Simulation summary

| Crystal | Symmetry | Case | Theory | Remark | Result | measured |
|---|---|---|---|---|---|---|
| Cu2YGe2(100) surface | I4/mmm | 6.0 Å film | DFT-PBEsol | - | work function 4.21 eV | - |
| YAlO3 | R-3c | (11-20) surface, 10.5 Å film | optB88-vdW | - | electron affinity 2.51 eV | - |
| C40 TaGe2(0001) surface | - | 11.2 Å film | r²SCAN+rVV10 | - | work function 4.44 eV | - |
| YCuAs2 | P4/nmm | - | SevenNet-0 (machine-learned potential) | - | volume 19.0 Å³/atom | volume = 18.67 Å³/atom (293 K, diffraction) |
| ordered Ga0.5Al0.5Sb(010) surface | Cm | 11.2 Å film | PW91 | - | work function 4.34 eV | - |
| SnGeSSe3 | - | Al_Ge defect in a sheet, 25% Al | DFT (LDA) | doubtful | work function 6.11 eV | - |
| ordered Ga0.2Al0.8P | Imm2 | - | HSEsol | - | computed widest gap near the Fermi level 2.187 eV; computed gap between filled and empty levels 2.187 eV | - |
| In3PSb2 | P3m1 | (11-20) surface, 4.5 Å film | DFT-PBEsol | - | ionization potential 5.00 eV | - |